Simulation summary

Calculations on Pb substituting for Sn in tetragonal Cd6SbSn [No. 123] (1 out of 4) with PBEsol yield a lattice parameter along the a axis of 5.662 Å, a c of 5.903 Å, an average distance from the impurity site to the 10 nearest atoms of 3.179 Å and a volume change per atom of 0.559 %.
Calculations on rhombohedral CuGaSe4Zn2 [No. 160] (biaxially strained by +1% in the ordered crystal's own (0001) plane) with PBEsol yield a lattice parameter along the a axis of 4.031 Å and a c of 38.52 Å.
In experiments on BaNCSCl (P21/m), a = 5.886, b = 4.658, c = 8.644 Å (single crystal, single-crystal X-ray diffraction, on the paper's own axes). Calculations on BaNCSCl [P21/m] with PBEsol yield a lattice parameter along the a axis of 5.830 Å, a b of 4.598 Å, a c of 8.607 Å and a conventional unit cell angle β of 98.97 degrees.
Calculations on Al substituting for Cd (site 6 of 6) in Cd3SSe2 [P3m1] (1 in 18) with PBEsol yield a lattice parameter along the a axis of 4.245 Å, a c of 20.76 Å, an average distance from the impurity site to the 4 nearest atoms of 2.429 Å and a volume change per atom of -0.267 %.
With PBEsol, we obtain for Ge substituting for Al (site 1 of 2) in GaAl2BSb4 [P3m1] (1 in 8) a lattice parameter along the a axis of 4.172 Å, a c of 13.94 Å, an average distance from the impurity site to the 4 nearest atoms of 2.665 Å and a volume change per atom of 0.247 %.
Calculations on rhombohedral As2BIn [No. 160] with PBEsol yield a lattice parameter along the a axis of 3.796 Å, a c of 19.57 Å, a density of 5.621 g/cm^3, an average nearest-neighbour interatomic distance of 2.223 Å and a minimum nearest-neighbour distance of 2.045 Å.
Experiment gives HfSe2 (P-3m1) a = 3.748, c = 6.159 Å (octahedral coordination). With r²SCAN+D3(BJ), we obtain for 1T-HfSe2 [P-3m1] a lattice parameter along the a axis of 3.752 Å and a c of 6.209 Å.
Calculations on Hf substituting for Ti (5-fold site) in monoclinic O9Pb3Ti2Zr [No. 6] (1 out of 4) with PBEsol yield a lattice parameter along the a axis of 5.790 Å, a b of 4.005 Å, a c of 9.014 Å, an average distance from the impurity site to the 5 nearest atoms of 2.042 Å and a volume change per atom of 1.611 %.
Calculations on hexagonal HfN6Nb5 [No. 187] with PBEsol yield a lattice parameter along the a axis of 2.978 Å and a c of 16.49 Å.
Experiment gives LiInTe2 (I-42d) a = 6.419, c = 12.486 Å (tetragonal). With r²SCAN, we obtain for chalcopyrite LiInTe2 [I-42d] a lattice parameter along the a axis of 6.488 Å and a c of 12.67 Å.
Calculations on triclinic Ga5InN6 [No. 1] with r²SCAN yield a lattice parameter along the a axis of 3.241 Å, a b of 5.280 Å and a c of 8.623 Å.
Calculations on Ta substituting for vanadium in cubic C4VZr3 [No. 221] (1 out of 4) with r²SCAN yield a lattice parameter along the a axis of 4.610 Å, an average distance from the impurity site to the 6 nearest atoms of 2.310 Å and a volume change per atom of 0.797 %.
Calculations on Ag substituting for Mg in hexagonal Li7Mg [No. 187] (1 out of 6) with PBEsol yield a lattice parameter along the a axis of 6.056 Å, a c of 4.965 Å, an average distance from the impurity site to the 12 nearest atoms of 2.916 Å and a volume change per atom of -1.976 %.
Calculations on orthorhombic ordered PbZr0.5Ti0.5O3 [No. 38] with PBE yield a lattice parameter along the a axis of 4.026 Å, a b of 8.027 Å, a density of 7.513 g/cm^3, an average nearest-neighbour interatomic distance of 2.039 Å and a mean nearest-neighbour (NN) distance of zirconium for a coordination number of 5 of 2.064 Å.
With PBEsol, we obtain for Ni substituting for Si in trigonal Co3GeSi2Ti3 [No. 157] (1 out of 6) a lattice parameter along the a axis of 6.046 Å, a c of 3.639 Å, an average distance from the impurity site to the 9 nearest atoms of 2.444 Å and a volume change per atom of -0.262 %.
With PBE, we obtain for Pt substituting for Ir in C15 ScIr2 [Fd-3m] (6.25% Pt) a lattice parameter along the a axis of 7.410 Å, an average distance from the impurity site to the 6 nearest atoms of 2.644 Å and a volume change per atom of 0.240 %.
With PBE, we obtain for hexagonal AgAu [No. 187] a lattice parameter along the a axis of 2.927 Å, a c of 4.847 Å, a density of 14.08 g/cm^3, an average nearest-neighbour interatomic distance of 2.927 Å and a minimum nearest-neighbour distance of 2.927 Å.
Calculations on trigonal ordered Cd0.5Zn0.5Te [No. 156] with PBE yield a lattice parameter along the a axis of 4.510 Å and a c of 7.455 Å.
Measurements on NiGe (Pnma) find a = 5.381, b = 3.428, c = 5.811 Å (diffraction, on the paper's own axes). With PBEsol, we obtain for orthorhombic NiGe [Pnma] a lattice parameter along the a axis of 5.316 Å, a b of 3.440 Å, a c of 5.734 Å, a density of 8.319 g/cm^3, an average nearest-neighbour interatomic distance of 2.322 Å and a minimum nearest-neighbour distance of 2.322 Å.
With PBEsol, we obtain for monoclinic ordered Si0.5Ge0.5O2 [No. 4] a lattice parameter along the a axis of 4.975 Å, a b of 8.446 Å, a c of 5.095 Å, a density of 2.927 g/cm^3, an average nearest-neighbour interatomic distance of 1.640 Å and a conventional unit cell angle β of 119.2 degrees.
With PBEsol, we obtain for triclinic ordered BiSbS0.5Te2.5 [No. 1] a lattice parameter along the a axis of 4.256 Å, a b of 7.354 Å and a c of 10.32 Å.
With PBEsol, we obtain for trigonal AlGa2N3 [No. 156] a lattice parameter along the a axis of 3.153 Å, a c of 7.721 Å, a density of 5.208 g/cm^3, an average nearest-neighbour interatomic distance of 1.918 Å and a mean nearest-neighbour (NN) distance of gallium for a coordination number of 4 of 1.942 Å.
With PBEsol, we obtain for rhombohedral AlGa4N3P2 [No. 160] a lattice parameter along the a axis of 3.415 Å and a c of 42.62 Å.
Calculations on Ti substituting for Zr in CSZr2 MAX phase [No. 194] (1 out of 16) with r²SCAN yield a lattice parameter along the a axis of 3.417 Å, a c of 12.14 Å, an average distance from the impurity site to the 3 nearest atoms of 2.223 Å and a volume change per atom of -1.059 %.
Calculations on Mg substituting for Li in LiH [I4/mmm] (under -1% of biaxial strain in the (001) plane, 1 in 27) with PBEsol yield a lattice parameter along the a axis of 2.787 Å, a c of 4.128 Å, an average distance from the impurity site to the 6 nearest atoms of 1.966 Å and a volume change per atom of 2.542 %.
With PBEsol, we obtain for P substituting for Se in orthorhombic ordered Hg0.5Zn0.5S0.5Se0.5 [No. 25] (1 out of 8) a lattice parameter along the a axis of 3.983 Å, a b of 4.042 Å, a c of 5.822 Å, an average distance from the impurity site to the 4 nearest atoms of 2.370 Å and a volume change per atom of -1.019 %.
With PBE, we obtain for a slab cut parallel to the (110) plane of FeRh (~11 Å thick) a lattice parameter along the a axis of 3.008 Å, a b of 4.254 Å, an average nearest-neighbour interatomic distance of 2.566 Å and an out-of-plane distance between the outermost atoms of 8.582 Å.
With PBE, we obtain for Sb substituting for S (next to 1 Cd and 3 Zn) in trigonal CdHgS3Zn [No. 156] (with 8.33% antimony) a lattice parameter along the a axis of 4.120 Å, a c of 10.22 Å, an average distance from the impurity site to the 4 nearest atoms of 2.678 Å and a volume change per atom of 2.878 %.
Calculations on As substituting for Ge (next to 3 Hf and 1 Sn) in rhombohedral Ge2HfSn [No. 160] (with 12.5% arsenic) with PBE yield a lattice parameter along the a axis of 4.336 Å, a c of 21.61 Å, an average distance from the impurity site to the 4 nearest atoms of 2.685 Å and a volume change per atom of -0.628 %.
With LDA, we obtain for HfZrTi2O8 [Pm] a lattice parameter along the a axis of 6.078 Å, a b of 3.813 Å, a c of 9.290 Å and a conventional unit cell angle β of 90.02 degrees.
With PBE, we obtain for Ti substituting for Nb in Li2TaNbO6 [R3] (1 in 4) a lattice parameter along the a axis of 5.182 Å, a c of 13.94 Å, an average distance from the impurity site to the 6 nearest atoms of 1.994 Å and a volume change per atom of -0.428 %.
With PBEsol, we obtain for Ga substituting for Si (site 1 of 4) in rhombohedral CGe2Si2 [No. 160] (with 8.33% gallium) a lattice parameter along the a axis of 3.584 Å, a c of 45.69 Å, an avg. dopant–NN distance of 1.988 Å and a volume change per atom of 0.126 %.